Computed values

Calculations on tetragonal magnesium bismuth vanadium nitride (Mg₂BiVN₄) [I-4m2] with PBE yield a mean atomic volume of 11.8 A^3/atom.

Calculations on tetragonal RuRhCo₂ intermetallic [P4/mmm] with PW91 yield a net magnetization of 0.54 μB per atom.

Calculations on C15 HfNi₂ [Fd-3m] with PBEsol yield a density of 12.37 g cm⁻³, a ⟨d_NN⟩ of 2.552 Å, a length of lattice vector a of 6.825 Å and a mean Ni-site bond distance (CN = 6) of 2.413 Å. Measurements on it find a = 6.906 Å (diffraction).

Calculations on tetragonal strontium copper iron oxide (Sr₃CuFe₂O₆) [P4/mmm] ((001) plane strained biaxially by +1.6%) with PBEsol yield a strain along the (001) plane normal of -1.372 %.

Calculations on perovskite CrMn₂SbO₆ with PBE+U yield a net magnetization of 0.00 μB per atom.

With PBE, we obtain for rhombohedral magnesium metagermanate [R-3] (cell parameters taken from MgTiO₃) a ⟨d_NN⟩ of 1.946 Å and a mean Ge-site bond distance (CN = 3) of 1.915 Å.

With PET-OMAD-S+D3(BJ) (machine-learned potential), we obtain for rhombohedral scandium lead hafnium oxide (Sc₂PbHfO₆) [R-3] (under 3 GPa) a mean atomic volume of 13.5 A^3/atom.

Calculations on tetragonal ordered Ga₀.₂Al₀.₈P [I-4m2] ((001) in-plane biaxial strain of +1%, no out-of-plane cell relaxation) with HSE06 yield a calculated E_g of 2.30 eV.

With r²SCAN, we obtain for monoclinic Pt₃PdGeSi₃ [Pm] ((100) plane strained biaxially by -1.5%) a mean density of states in a window of roughly ±0.2 eV centred on E_F of 0.236 states/eV per atom, an E_strained − E_unstrained of 5.782 meV/atom and an avg. in-plane stress (+ = tension) of -4.082 GPa.

With PBEsol, we obtain for half-Heusler MgCuSb [F-43m] a frequency of the lowest Γ-point optical mode (negative values denote imaginary frequencies) of 165.5 cm⁻¹.

With TPSS, we obtain for orthorhombic ordered Zr₀.₅Ti₀.₅Si [Pmn2₁] ((001) plane strained biaxially by +1%) a mean density of states in a window of roughly ±0.2 eV centred on E_F of 0.290 states/eV per atom.

Calculations on trigonal Cd₃Be₃S₅Se [P3m1] ([0001] axis strained uniaxially by -1%) with PET-MAD-S 1.6 (machine-learned potential) yield a mean atomic volume of 20.0 A^3/atom.

Calculations on monoclinic ordered Li₄Sr₀.₅Ca₀.₅B₂O₆ [P2/m] ([001], [010] shear strain component = +4.5%) with PBE yield a directionally averaged hole effective mass (harmonic mean) of 5.865 m₀, an E_strained − E_unstrained of 1.854 meV/atom and a shearing stress of 1.236 GPa.

With PET-MAD-S 1.6 (machine-learned potential), we obtain for InAlGaP3 [Cm] a mean atomic volume of 22.1 A^3/atom.

With PBE, we obtain for cubic Pt₃Al a bulk modulus of 226 GPa.

With GW (G₀W₀@PBE), we obtain for AlNbO4 [Cmmm] (+1.6% biaxial strain in the (010) plane) a calculated smallest direct gap of 2.889 eV.